DFT results

Task: estimate the r²SCAN+U result for monoclinic Fe2O3 [C2].
Answer: largest atomic moment 3.91 μB, magnetisation 0.53 T and lead of parallel spins over the best other order -241.2 meV per magnetic atom
In the lab, Fe2O3 (maghemite) shows a saturation magnetisation of 0.54 T. In the lab, Fe2O3 (α, corundum, R-3c) shows an ordered moment of 5 μB (for Fe, approximate, neutron diffraction).

Q: What does DFT-r2SCAN give for orthorhombic Sc2TiCrC4 [Immm]?
A: The largest atomic moment is 1.68 μB, the magnetisation is 0.00 T, the size of the spin polarisation at Fermi level is 0.0 % and the lead of parallel spins over the best other order is -43 meV per magnetic atom.

Q: What does r²SCAN+rVV10 give for tetragonal Cs2NiI4 [I4/mmm]?
A: The largest atomic moment is 1.36 μB, the magnetisation is 0.00 T and the lead of parallel spins over the best other order is -209.2 meV per magnetic atom.

Task: estimate the DFT-r2SCAN result for cubic Ti6Co8Ni8Si7 [Fm-3m].
Answer: largest atomic moment 0.54 μB and lead of parallel spins over the best other order -7.5 meV per magnetic atom

Q: What does r²SCAN+rVV10 give for Eu4Sb2O [I4/mmm]?
A: The largest atomic moment is 6.81 μB, the magnetisation is 1.67 T, the size of the spin polarisation at Fermi level is 99 % and the lead of parallel spins over the best other order is 6 meV per magnetic atom.

Q: What does r²SCAN+rVV10 give for monoclinic KCr3O8 [C2/m]?
A: The largest atomic moment is 2.21 μB, the magnetisation is 0.00 T and the lead of parallel spins over the best other order is -11 meV per magnetic atom.

Q: What does DFT-r2SCAN give for orthorhombic Cs2NiAs2 [Immm] (remark: the magnetic order is undecided)?
A: The largest atomic moment is 0.47 μB, the magnetisation is 0.00 T, the size of the spin polarisation at Fermi level is 0.0 % and the lead of parallel spins over the best other order is -3 meV per magnetic atom.

Q: What does r²SCAN+rVV10 give for trigonal CdMoBr6 [P312]?
A: The largest atomic moment is 1.60 μB, the magnetisation is 0.10 T, the size of the spin polarisation at Fermi level is 100 % and the lead of parallel spins over the best other order is 23 meV per magnetic atom.

Task: estimate the DFT-r2SCAN result for tetragonal ScFe4Al8 [I4/mmm].
Answer: largest atomic moment 1.93 μB, magnetisation 0.42 T, size of the spin polarisation at Fermi level 44 % and lead of parallel spins over the best other order 9 meV per magnetic atom
In experiments on ScFe4Al8 (I4/mmm), the ordered moment is 1.19 μB (single crystal, for Fe, 8 K, single-crystal neutron diffraction).

Q: What does DFT-r2SCAN give for tetragonal MnRhPtSn [I-4m2]?
A: The largest atomic moment is 4.03 μB, the magnetisation is 0.82 T, the size of the spin polarisation at Fermi level is 4 % and the lead of parallel spins over the best other order is 65 meV per magnetic atom.

Q: What does DFT-r2SCAN give for ZrFe2SiB [Cmcm]?
A: The largest atomic moment is 1.78 μB, the magnetisation is 0.00 T, the size of the spin polarisation at Fermi level is 0.0 % and the lead of parallel spins over the best other order is -44 meV per magnetic atom.

Q: What does DFT-r2SCAN give for LaFeNi4 [P63/mmc]?
A: The largest atomic moment is 2.98 μB, the magnetisation is 0.59 T, the size of the spin polarisation at Fermi level is 51 % and the lead of parallel spins over the best other order is 36 meV per magnetic atom.
Experiment gives LaFeNi4 (alloy, P6/mmm) an ordered moment of 2.11 μB (for Fe, 20 K, neutron powder diffraction).

Task: estimate the r²SCAN+U result for monoclinic CdFe2F6 [C2/m] (remark: the magnetic order is undecided).
Answer: largest atomic moment 3.45 μB, magnetisation 0.00 T and lead of parallel spins over the best other order 0.0 meV per magnetic atom

Q: What does r²SCAN+U give for triclinic NaMnB2O5 [P-1]?
A: The largest atomic moment is 3.34 μB, the magnetisation is 0.00 T and the lead of parallel spins over the best other order is -1 meV per magnetic atom.

Q: What does r²SCAN+U give for tetragonal Mn2VO6 [P42/mnm]?
A: The largest atomic moment is 2.72 μB, the magnetisation is 0.95 T and the lead of parallel spins over the best other order is 16 meV per magnetic atom.

Q: What does DFT-r2SCAN give for trigonal Hg2Pd3VS6 [P-3m1]?
A: The largest atomic moment is 1.69 μB, the magnetisation is 0.00 T, the size of the spin polarisation at Fermi level is 0.0 % and the lead of parallel spins over the best other order is -17 meV per magnetic atom.

Q: What does DFT-r2SCAN give for GdPtGe2 [Immm]?
A: The largest atomic moment is 7.11 μB, the magnetisation is 0.00 T, the size of the spin polarisation at Fermi level is 0.0 % and the lead of parallel spins over the best other order is -8 meV per magnetic atom.

Q: What does DFT-r2SCAN give for orthorhombic ReMnB [Pnma]?
A: The largest atomic moment is 2.20 μB, the magnetisation is 0.86 T, the size of the spin polarisation at Fermi level is 13 % and the lead of parallel spins over the best other order is 12 meV per magnetic atom.

Q: What does DFT-r2SCAN give for Nd2O2I [I4/mmm] (remark: 4f moments left out)?
A: The largest atomic moment is 0.09 μB.

Task: estimate the DFT-r2SCAN result for antiperovskite Ti3InN.
Answer: largest atomic moment 0.39 μB, magnetisation 0.00 T, size of the spin polarisation at Fermi level 0.0 % and lead of parallel spins over the best other order -16 meV per magnetic atom

Task: estimate the r²SCAN+U result for LiNiO2 [C2/m].
Answer: largest atomic moment 1.66 μB, magnetisation 0.35 T and lead of parallel spins over the best other order 2 meV per magnetic atom

Q: What does r²SCAN+U give for orthorhombic CoPa2O6 [Pbcn] (remark: the magnetic order is undecided)?
A: The largest atomic moment is 2.59 μB, the magnetisation is 0.00 T and the lead of parallel spins over the best other order is -1 meV per magnetic atom.

Q: What does DFT-PBE give for orthorhombic NaGd2CuS4 [Cmcm]?
A: The largest atomic moment is 6.87 μB, the magnetisation is 0.00 T and the lead of parallel spins over the best other order is -7 meV per magnetic atom.

Q: What does DFT-r2SCAN give for rhombohedral ScTiCu3Al [R3m]?
A: The largest atomic moment is 1.20 μB, the magnetisation is 0.00 T, the size of the spin polarisation at Fermi level is 0.0 % and the lead of parallel spins over the best other order is -1 meV per magnetic atom.

Task: estimate the r²SCAN+U result for triclinic TbMnWO6 [P1] (remark: 4f moments left out).
Answer: largest atomic moment 3.31 μB, magnetisation 0.00 T and lead of parallel spins over the best other order -3 meV per magnetic atom

Task: estimate the r²SCAN+rVV10 result for orthorhombic RuNbI6 [F222] (remark: the magnetic order is undecided).
Answer: largest atomic moment 0.50 μB, magnetisation 0.06 T, size of the spin polarisation at Fermi level 13 % and lead of parallel spins over the best other order 2 meV per magnetic atom

Q: What does DFT-r2SCAN give for monoclinic Cr2Fe3NiPt2 [Pm]?
A: The largest atomic moment is 3.06 μB, the magnetisation is 0.27 T and the size of the spin polarisation at Fermi level is 62 %.

Task: estimate the DFT-r2SCAN result for GdYSc4Al4 [P-421m].
Answer: largest atomic moment 7.61 μB, magnetisation 0.00 T, size of the spin polarisation at Fermi level 0.0 % and lead of parallel spins over the best other order -92 meV per magnetic atom

Task: estimate the DFT-r2SCAN result for hexagonal Li2SrIr3 [P6/mmm].
Answer: largest atomic moment 0.68 μB, magnetisation 0.00 T, size of the spin polarisation at Fermi level 0.0 % and lead of parallel spins over the best other order -6 meV per magnetic atom

Q: What does r²SCAN+U give for triclinic Rb2Y2FeO5 [P1]?
A: The largest atomic moment is 3.33 μB, the magnetisation is 0.00 T and the lead of parallel spins over the best other order is -53 meV per magnetic atom.

Task: estimate the DFT-r2SCAN result for MnSe [P63mc].
Answer: largest atomic moment 4.26 μB, magnetisation 0.00 T and lead of parallel spins over the best other order -123 meV per magnetic atom

Q: What does r²SCAN+U+rVV10 give for rhombohedral ZnFeInO4 [R3m]?
A: The largest atomic moment is 3.81 μB, the magnetisation is 0.00 T and the lead of parallel spins over the best other order is -201 meV per magnetic atom.